| Formula | Symmetry | Case | Theory | Remark | Result | experiment |
|---|---|---|---|---|---|---|
| cubic Ca6In2O | Fm-3m | substitutional S on the O site (SO), sublattice concentration 1/4 | GGA-PBEsol | doubtful | density of states within about 0.4 eV of the Fermi level 0.716 states/eV per atom | - |
| hexagonal Sr2NiSi3 | P-62m | - | r²SCAN | - | density of states within about 0.4 eV of the Fermi level 0.314 states/eV per atom | - |
| tetragonal HfZr12Al3 | P4/mmm | - | WC | - | density of states within about 0.4 eV of the Fermi level 1.091 states/eV per atom | - |
| trigonal NiCu5Al4 | P3m1 | substitutional In on the Al site (InAl) (site 2 of 4), 25% In doping | mTASK | - | density of states within about 0.4 eV of the Fermi level 0.416 states/eV per atom; spin polarisation near the Fermi level -28.47 % | - |
| cubic Mn3Sn | Fm-3m | - | GGA-PBEsol | not the ground state | density of states within about 0.4 eV of the Fermi level 1.326 states/eV per atom; spin polarisation near the Fermi level 23.28 %; largest spin moment on one atom 2.563 μB | Mn3Sn (P63/mmc): ordered moment 3 μB (for Mn, by neutron diffraction) |
| rhombohedral Nb2Cr3Fe | R-3m | substitutional Ti on the Nb site (TiNb), sublattice concentration 1/8 | TM | - | density of states within about 0.4 eV of the Fermi level 1.074 states/eV per atom; spin polarisation near the Fermi level 18.43 %; net spin moment of the cell 9.994 μB; largest spin moment on one atom 1.841 μB | - |
| delta-Al3Ni2 | P-3m1 | Ru substituting for Ni, 1 in 12 | HSE12 | - | density of states within about 0.4 eV of the Fermi level 0.224 states/eV per atom | - |
| V16SiC4 | C2/m | neutral V vacancy (site 3 of 6), 42-atom cell | GGA-PBEsol | - | density of states within about 0.4 eV of the Fermi level 0.814 states/eV per atom | - |
| orthorhombic ScZrRuIr | Imm2 | - | MS-B86bl | - | density of states within about 0.4 eV of the Fermi level 0.332 states/eV per atom | - |
| rhombohedral Y12Pb2As7Sb7 | R-3 | two solute atoms far from each other | HSE | - | density of states within about 0.4 eV of the Fermi level 0.257 states/eV per atom | - |
| beta-Ti3Au | Pm-3n | In substituting for Ti, 1 in 24 | SOGGA | - | density of states within about 0.4 eV of the Fermi level 1.130 states/eV per atom | - |
| tetragonal CuTi2Sb3 | P-4m2 | substitutional Ge on the Sb site (GeSb) (5-fold site), sublattice concentration 1/12 | GGA-PBEsol | - | density of states within about 0.4 eV of the Fermi level 0.711 states/eV per atom | - |
| tetragonal YbNi2Si2 | I4/mmm | neutral Yb vacancy (VYb), simulation box of 25 atoms | r²SCAN | doubtful: the average over energy may be far from the value at the Fermi level itself, and can even change the other way | density of states within about 0.4 eV of the Fermi level 2.060 states/eV per atom | - |
| rhombohedral Zr4NbCN4 | R-3m | - | TM | - | density of states within about 0.4 eV of the Fermi level 0.327 states/eV per atom | - |
| triclinic Fe2Pd5 | P-1 | - | HISS | - | density of states within about 0.4 eV of the Fermi level 0.252 states/eV per atom; spin polarisation near the Fermi level -26.22 %; largest spin moment on one atom 3.626 μB | - |
| monoclinic Sr3Al11 | C2/m | substitutional Tl on the Al site (TlAl) (12-fold site), sublattice concentration 1/22 | SOGGA | - | density of states within about 0.4 eV of the Fermi level 0.384 states/eV per atom | - |
| PtCoO2 delafossite | - | substitutional W on the Pt site (WPt), sublattice concentration 1/7 | r²SCAN | - | density of states within about 0.4 eV of the Fermi level 0.257 states/eV per atom; spin polarisation near the Fermi level 39.55 %; net spin moment of the cell 2.291 μB | - |
| hexagonal AuCu5 | P-62m | neutral Cu vacancy (VCu) (next to 3 Au and 9 Cu), simulation box of 36 atoms | GGA-PBEsol | - | density of states within about 0.4 eV of the Fermi level 0.303 states/eV per atom | - |
| triclinic Sn6Sb2TeSe3 | P-1 | - | r²SCAN+SOC | - | density of states within about 0.4 eV of the Fermi level 0.450 states/eV per atom | - |
| tetragonal La14InSn | P4/mmm | neutral In interstitial (In_i), simulation box of 32 atoms | GGA-PBEsol | - | density of states within about 0.4 eV of the Fermi level 1.297 states/eV per atom | - |
| tetragonal Mg5GaSn | P4/mmm | - | r²SCAN+rVV10 | - | density of states within about 0.4 eV of the Fermi level 0.268 states/eV per atom | - |
| tetragonal Sr2Rh3PdGe4 | P-4m2 | neutral Rh vacancy (VRh) (5-fold site), simulation box of 30 atoms | optB86b-vdW | - | density of states within about 0.4 eV of the Fermi level 0.604 states/eV per atom | - |
| Mg3Ru2Ga3 | P-62m | neutral Ru vacancy, 24-atom cell | HSE | - | density of states within about 0.4 eV of the Fermi level 0.346 states/eV per atom | - |
| HfCuSn | P4/nmm | Zr substituting for Hf, 1 in 8 | vdW-DF-C09 | - | density of states within about 0.4 eV of the Fermi level 0.423 states/eV per atom | - |
| rhombohedral Ca2RhAl3 | R-3m | neutral Al vacancy (VAl), simulation box of 24 atoms | rMS-RPBEl | - | density of states within about 0.4 eV of the Fermi level 0.519 states/eV per atom | - |
| orthorhombic Ta2RuCo5 | Cmmm | - | PBEsol+SOC | - | density of states within about 0.4 eV of the Fermi level 1.139 states/eV per atom | - |
| monoclinic Mo4P3As5 | Cm | substitutional Se on the As site (SeAs) (site 3 of 5), sublattice concentration 1/15 | rev-vdW-DF2 | - | density of states within about 0.4 eV of the Fermi level 0.393 states/eV per atom | - |
| hexagonal BaCuAs | P6_3/mmc | neutral As vacancy (VAs), simulation box of 24 atoms | HSE | - | density of states within about 0.4 eV of the Fermi level 0.346 states/eV per atom | - |
| Sr2IrCu3Ga4 | P-4m2 | neutral Ir interstitial, 30-atom cell | r²SCAN | - | density of states within about 0.4 eV of the Fermi level 0.428 states/eV per atom | - |
| LaAg2O4 | I41/a | neutral La vacancy, 28-atom cell | r²SCAN+D3(BJ) | - | density of states within about 0.4 eV of the Fermi level 0.328 states/eV per atom | - |
| rhombohedral Ni3InSnSe2 | R-3m | neutral Sn on the Ni site (SnNi), simulation box of 28 atoms | HISS | - | density of states within about 0.4 eV of the Fermi level 0.285 states/eV per atom | - |
| rhombohedral Y2BiTe | R-3m | neutral Te vacancy (VTe), simulation box of 28 atoms | r²SCAN | - | density of states within about 0.4 eV of the Fermi level 0.427 states/eV per atom | - |